Task: estimate the r2SCAN meta-GGA result for the (110) surface of Li4NiHfO6 [C2] (no spin) (remark: may be polar).
Answer: γ$_{surf}$ 1.25 J/m^2

Q: What does r2SCAN+U give for Cs16Li16Co7O27(BO3)(O2) [P1]?
A: The ρ is 4.41 g cm⁻³ and the energy above the lowest-energy combination of other phases is 23 meV atom⁻¹.

Task: estimate the HSE06 hybrid DFT result for CaBePF [R$\bar{3}$m, no. 166] (carriers: holes) (remark: or more).
Answer: HSE06 hole effective mass along the heaviest direction 50 m_0

Task: estimate the an optimally tuned hybrid (PBE-based) result for CdAs2 [I4122].
Answer: tuned amount of Fock exchange in the short range 22.4 % and WF spread Ω for the orbital used to tune the hybrid 4.38 Å²

Q: What does DD-r2SCANH with spin-orbit coupling give for Ga$_2$Si$_3$O$_9$ [P$\bar{1}$, no. 2]?
A: The minimum direct energy gap less the fundamental gap with the dielectric-dependent hybrid DD-r²SCANH is 0.01 eV.

Task: estimate the r2SCAN meta-GGA result for Li$_3$Rh$_4$AgCd$_4$Sn$_4$(101) surface [P$\bar{4}$2m, no. 111] (remark: on the LiRh3Cd2Sn2 side of (101), next to Rh).
Answer: r2SCAN dissociative adsorption energy of H$_2$ (adjacent fragments) -0.47 eV

Q: What does r2SCAN meta-GGA give for Sc$_{13}$Ge$_{16}$ [Cmcm, no. 63]?
A: The ρ is 5.27 g cm⁻³, the energy above the lowest-energy combination of other phases is 30 meV atom⁻¹, the energy of cohesion is 4.72 eV per atom and the electronic DOS g(E$_F$) is 0.46 per eV per atom.

Task: estimate the HSE06 hybrid DFT result for MoO$_3$ [P2$_1$3, no. 198].
Answer: theoretical smallest direct gap 3.71 eV
When MoO3 (orthorhombic alpha-MoO3, Pnma) is measured, the smallest direct gap is 3.2 eV (nanostructure, diffuse reflectance spectroscopy).

Task: estimate the DFT (PBEsol) result for Hf$_2$Ni$_8$ZnP [Pmmm, no. 47].
Answer: ρ 10.33 g cm⁻³, energy above the lowest-energy combination of other phases 86 meV atom⁻¹ and electronic DOS g(E$_F$) 0.67 per eV per atom

Q: What does DFT (PBEsol) give for Cs$_2$La$_4$Y$_2$Ge$_5$Se$_7$ [P1, no. 1]?
A: The formation energy per atom is -1.30 eV per atom.

Q: What does band alignment (HSE06, as a correction to r2SCAN+rVV10) give for Hf$_2$TiSnO$_8$(100) surface [P2, no. 3] (against: Si) (remark: about 0.3 eV more on a face of like energy)?
A: The HSE06 hole injection barrier from silicon is 3.48 eV.

Q: What does r2SCAN+rVV10 give for Tl$_2$SnAs$_2$O$_6$ [P$\bar{3}$m1, no. 164]?
A: The cell volume per atom is 16.6 A^3/atom.

Task: estimate the r2SCAN meta-GGA result for MgAl2O4 [Cm].
Answer: shear modulus of elasticity 108 GPa and Young's modulus E 275 GPa
Measurements on MgAl2O4 (Fd-3m) find a shear modulus of 106 GPa (294 K, impulse excitation of vibration) and a Young's modulus of 238 GPa (ceramic).

Q: What does HSE06 hybrid DFT give for K$_2$NaAs [Cmcm, no. 63]?
A: The formation energy per atom is -0.37 eV per atom.

Task: estimate the r2SCAN, against HSE06's band edges result for Tl replacing Pb in RaPbS$_2$ [P2$_1$/c, no. 14].
Answer: acceptor level position above E$_v$ 0.77 eV, trap depth of the deepest defect level, relative to the nearest band edge 0.77 eV, acceptor PL peak energy 0.95 eV and classical capture barrier 0.31 eV

Task: estimate the r2SCAN meta-GGA result for Ti3O [P-31c].
Answer: cell volume per atom 13.5 A^3/atom
As measured, it has a volume of 13.72 Å³/atom (diffraction).

Task: estimate the r2SCAN+D4 result for SbTe$_5$ [P$\bar{3}$m1, no. 164].
Answer: elongation of the crystal's equilibrium form 1 and fraction of the Wulff shape covered by the predominant {hkl} family 51 %

Q: What does DFT (PBEsol) give for Ir$_3$PtP$_2$ [I4$_1$md, no. 109]?
A: The bulk elastic modulus is 289 GPa.

Q: What does r2SCAN meta-GGA give for W$_3$Ni$_4$Pt$_2$ [Immm, no. 71]?
A: The net spin moment is 0.00 μ_B/atom.

Q: What does a fit to the RPA's screening (on r2SCAN's bands) give for Zn3Ga2N4 [P63/mmc]?
A: The range-separation parameter μ is 1.36 Å⁻¹.

Task: estimate the DD-RSH-CAM result for beta-V$_2$O$_5$ [P2$_1$/m, no. 11].
Answer: theoretical band gap 3.84 eV
Measurements on V2O5 (orthorhombic layered (Pmmn)) find an optical gap of 2.3 eV (single crystal, 300 K, transmission EELS).

Task: estimate the a hydrogen-like model (on r2SCAN+rVV10's band mass) result for Te replacing As in CuAu-I In$_{0.5}$Al$_{0.5}$As (remark: a hydrogen-like estimate).
Answer: HSE06 ionization energy of the deepest defect level, measured from the nearer band edge 0.01 eV and Te donor level below the conduction band minimum (HSE06) 0.01 eV

Task: estimate the r2SCAN meta-GGA result for SrCaTiO$_4$(100) surface [Pbcm, no. 57].
Answer: ionization energy 4.09 eV

Task: estimate the r2SCAN meta-GGA result for Ba$_2$SrBi$_6$Ta$_6$O$_{27}$ [Immm, no. 71].
Answer: ρ 9.08 g cm⁻³, energy above the lowest-energy combination of other phases 19 meV atom⁻¹ and energy of cohesion 5.99 eV per atom

Q: What does HSE06 hybrid DFT give for MgZn$_5$O$_6$ [Pmn2$_1$, no. 31]?
A: The formation energy per atom is -1.72 eV per atom.

Task: estimate the r2SCAN meta-GGA result for YHfRe$_4$(10$\bar{1}$2) surface [P6$_3$mc, no. 186].
Answer: γ$_{surf}$ 2.74 J/m^2

Q: What does r2SCAN meta-GGA give for MoC(001) surface [Immm, no. 71] (slab: large)?
A: The H$_2$O adsorption energy using the regularized-restored SCAN (r²SCAN) functional is -0.26 eV.

Task: estimate the r2SCAN meta-GGA result for RhPbBi [Fmmm].
Answer: formation energy per atom -0.08 eV per atom

Task: estimate the r2SCAN+rVV10 result for Lu2SiO5 [P21/c].
Answer: bulk elastic modulus 126 GPa
Measurements on Lu2SiO5 (C2/c) find a bulk modulus of 135 GPa.

Q: What does r2SCAN+rVV10 give for Cs$_2$Pt$_2$In [Ibam, no. 72]?
A: The ρ is 7.32 g cm⁻³, the energy above the lowest-energy combination of other phases is 255 meV atom⁻¹, the energy of cohesion is 3.35 eV per atom and the electronic DOS g(E$_F$) is 0.33 per eV per atom.

Q: What does HSE06 hybrid DFT give for Cs$_2$Pb$_2$O$_3$ [P$\bar{1}$, no. 2]?
A: The theoretical band gap is 3.18 eV.

Q: What does r2SCAN meta-GGA give for the (100) surface of Pt3GaGe5 [Pmn21]?
A: The γ$_{surf}$ is 1.04 J/m^2.